CdZn7O8 (Amm2)
functional: HSE06
theoretical widest band gap in the vicinity of the Fermi level: 2.215 eV
theoretical electronic gap between occupied and empty levels: 2.215 eV

monoclinic barium tungsten oxide (Ba3WO6) (C2/m, No. 12), strontium dopant on a barium site (Sr(Ba)) (5-fold site), 1 in every 12 substituted
functional: HSE06
theoretical widest band gap in the vicinity of the Fermi level: 4.103 eV
theoretical electronic gap between occupied and empty levels: 4.103 eV

monoclinic barium titanium vanadium oxide (BaTiV2O8) (C2/m, No. 12), nitrogen dopant on an oxygen site (N(O)) (site 1 of 3), 1 in every 32 substituted
functional: PBEsol
remark: doubtful
theoretical widest band gap in the vicinity of the Fermi level: 1.351 eV

trigonal calcium magnesium sulfide (Ca2MgS3) (P-3m1, No. 164), selenium dopant on a sulfur site (Se(S)) (next to 6 Ca), 1 in every 12 substituted
functional: HSE12s
theoretical widest band gap in the vicinity of the Fermi level: 3.601 eV
theoretical electronic gap between occupied and empty levels: 3.601 eV

orthorhombic LaNaC2O6 (Pmc21, No. 26), boron dopant on a carbon site (B(C)) (site 1 of 2), 1 in every 8 substituted
functional: AM05
theoretical widest band gap in the vicinity of the Fermi level: 4.296 eV
theoretical electronic gap between occupied and empty levels: 0.000 eV

Hf3Ni4As4 (Fmm2)
functional: LAK
theoretical widest band gap in the vicinity of the Fermi level: 0.690 eV
theoretical electronic gap between occupied and empty levels: 0.690 eV

orthorhombic cadmium manganese mercury telluride (Cd2MnHgTe4) (Pmm2, No. 25), bismuth dopant on a manganese site (Bi(Mn)), 1 in every 4 substituted
functional: Hartree-Fock
remark: doubtful
theoretical widest band gap in the vicinity of the Fermi level: 4.636 eV

monoclinic Al5InN5P (Cm, No. 8), neutral antisite phosphorus on the nitrogen sublattice (P(N)) (site 4 of 5), simulation box of 36 atoms
functional: r2SCAN
theoretical widest band gap in the vicinity of the Fermi level: 0.268 eV
theoretical electronic gap between occupied and empty levels: 0.268 eV

rhombohedral ordered Al0.75Ga0.25Sb0.75As0.25 (R3m, No. 160), neutral antisite aluminum on the arsenic sublattice (Al(As)), simulation box of 32 atoms
functional: r2SCAN
remark: doubtful: the moment doesn't fit the electron count, so bands are partly filled on this k-mesh
theoretical widest band gap in the vicinity of the Fermi level: 0.424 eV
theoretical electronic gap between occupied and empty levels: 0.000 eV

hexagonal silver gold aluminum oxide (AgAuAl2O4) (P-6m2, No. 187), neutral antisite silver on the aluminum sublattice (Ag(Al)), simulation box of 32 atoms
functional: optB88-vdW
theoretical widest band gap in the vicinity of the Fermi level: 0.375 eV
theoretical electronic gap between occupied and empty levels: 0.000 eV

baddeleyite (ZrO2), gold dopant on a zirconium site (Au(Zr)), 1 in every 8 substituted
functional: HSE06
theoretical widest band gap in the vicinity of the Fermi level: 1.928 eV
theoretical electronic gap between occupied and empty levels: 1.928 eV
total spin moment m_s of the cell: 1 Bohr magnetons
maximum site-projected spin moment: 0.397 Bohr magnetons
experiment: undoped ZrO2 (P21/c): band gap 5.5 eV

tetragonal Zr3GeO8 (I-42m, No. 121), cadmium dopant on a germanium site (Cd(Ge)), 1 in every 4 substituted
functional: HSE06
theoretical widest band gap in the vicinity of the Fermi level: 4.515 eV
theoretical electronic gap between occupied and empty levels: 0.000 eV
total spin moment m_s of the cell: 2 Bohr magnetons
maximum site-projected spin moment: 0.282 Bohr magnetons

tetragonal beryllium copper gallium selenide (Be2CuGaSe4) (I-42m, No. 121), cobalt dopant on a copper site (Co(Cu)), 1 in every 4 substituted
functional: HSE06
remark: doubtful
theoretical widest band gap in the vicinity of the Fermi level: 1.338 eV

ilmenite-type SnCaO3
functional: LC-ωPBE
theoretical widest band gap in the vicinity of the Fermi level: 10.47 eV
theoretical electronic gap between occupied and empty levels: 10.47 eV
experiment: band gap 4.4 eV (powder, optical absorption)

monoclinic yttrium aluminum oxide (Y4Al4O11) (Pm, No. 6), lanthanum dopant on an yttrium site (La(Y)) (site 1 of 4), 1 in every 8 substituted
functional: SCAN+rVV10
theoretical widest band gap in the vicinity of the Fermi level: 2.481 eV
theoretical electronic gap between occupied and empty levels: 2.167 eV

monoclinic lithium yttrium bismuth telluride (Li2YBiTe4) (P2/m, No. 10), titanium dopant on a bismuth site (Ti(Bi)), 1 in every 4 substituted
functional: LDA
remark: doubtful
theoretical widest band gap in the vicinity of the Fermi level: 0.766 eV

triclinic CaAsSe3 (P1, No. 1), chlorine dopant on a selenium site (Cl(Se)) (site 4 of 6), 1 in every 18 substituted
functional: LDA
remark: doubtful: the cell, or its vacuum, may be too small for this result
theoretical widest band gap in the vicinity of the Fermi level: 0.364 eV

orthorhombic barium cadmium sulfide (Ba2CdS3) (Pnma, No. 62)
functional: LDA
theoretical widest band gap in the vicinity of the Fermi level: 1.997 eV
theoretical electronic gap between occupied and empty levels: 1.997 eV

chalcopyrite ZnSiAs2 (I-42d, No. 122), gold dopant on a zinc site (Au(Zn)), 1 in every 16 substituted
functional: HSE06
theoretical widest band gap in the vicinity of the Fermi level: 1.427 eV
theoretical electronic gap between occupied and empty levels: 0.000 eV
experiment: undoped ZnSiAs2 (I-42d): band gap 1.74 eV (experimental pseudodirect gap quoted from Landolt-Börnstein)

AlPS2Se2 (P222)
functional: HSE06+D3(BJ)
theoretical widest band gap in the vicinity of the Fermi level: 2.536 eV
theoretical electronic gap between occupied and empty levels: 2.536 eV

monoclinic cesium sodium mercury telluride (CsNaHgTe2) (C2/m, No. 12), arsenic dopant on a tellurium site (As(Te)), 1 in every 12 substituted
functional: HSE06
theoretical widest band gap in the vicinity of the Fermi level: 1.155 eV
theoretical electronic gap between occupied and empty levels: 1.155 eV
total spin moment m_s of the cell: 1 Bohr magnetons
maximum site-projected spin moment: 0.436 Bohr magnetons

orthorhombic cadmium zinc telluride (CdZn2Te3) (Cmc21, No. 36)
functional: DD-RSH-CAM
theoretical widest band gap in the vicinity of the Fermi level: 2.317 eV
theoretical electronic gap between occupied and empty levels: 2.317 eV

trigonal MgBaNa2P2O8 (P-3, No. 147), sulfur dopant on an oxygen site (S(O)) (5-fold site), 1 in every 24 substituted
functional: r2SCAN
theoretical widest band gap in the vicinity of the Fermi level: 5.180 eV
theoretical electronic gap between occupied and empty levels: 5.180 eV

Ba3NiSb2O9 (P-3m1)
functional: HSE06
theoretical widest band gap in the vicinity of the Fermi level: 1.995 eV
theoretical electronic gap between occupied and empty levels: 1.995 eV
maximum site-projected spin moment: 1.759 Bohr magnetons

monoclinic ordered Hg0.375Zn0.625Te (Cm, No. 8), neutral tellurium monovacancy (V(Te)) (site 3 of 6), simulation box of 32 atoms
functional: HSE06
theoretical widest band gap in the vicinity of the Fermi level: 1.379 eV
theoretical electronic gap between occupied and empty levels: 1.379 eV

β-Lu2Si2O7, platinum dopant on a silicon site (Pt(Si)), 1 in every 6 substituted
functional: HSE06
theoretical widest band gap in the vicinity of the Fermi level: 2.673 eV
theoretical electronic gap between occupied and empty levels: 2.673 eV
experiment: undoped Lu2Si2O7 (C2/m): optical gap 7.15 eV (10 K, exciton peak in synchrotron VUV luminescence excitation)

pyrite-type SiN2
functional: DD-PBE0
theoretical widest band gap in the vicinity of the Fermi level: 6.984 eV
theoretical electronic gap between occupied and empty levels: 6.984 eV

stannite HgCu2GeS4 (I-42m, No. 121), calcium dopant on a mercury site (Ca(Hg)), 1 in every 4 substituted
functional: HSEsol
theoretical widest band gap in the vicinity of the Fermi level: 1.107 eV
theoretical electronic gap between occupied and empty levels: 1.107 eV
experiment: undoped HgCu2GeS4 (high-temperature orthorhombic, Pmn21): band gap 1.6 eV

wurtzite MgSe (P63mc), Ir substituting for Mg, 4.17% Ir
functional: PBE0
theoretical widest band gap in the vicinity of the Fermi level: 2.977 eV
theoretical electronic gap between occupied and empty levels: 2.977 eV
total spin moment m_s of the cell: 3 Bohr magnetons
maximum site-projected spin moment: 1.923 Bohr magnetons
experiment: undoped MgSe (zincblende, F-43m): band gap 4.0 eV

monoclinic B4P2AsSb (Cm, No. 8), germanium dopant on an arsenic site (Ge(As)), 1 in every 4 substituted
functional: HSE06
theoretical widest band gap in the vicinity of the Fermi level: 1.047 eV
theoretical electronic gap between occupied and empty levels: 0.000 eV

trigonal yttrium scandium indium nitride (YSc4InN6) (P-3m1, No. 164)
functional: HSE06
theoretical widest band gap in the vicinity of the Fermi level: 1.326 eV
theoretical electronic gap between occupied and empty levels: 1.326 eV

Ca2Al2O5 (Fmmm), Ge substituting for Al (4-fold site), 1 in 8
functional: RS-DDH
remark: doubtful
theoretical widest band gap in the vicinity of the Fermi level: 2.765 eV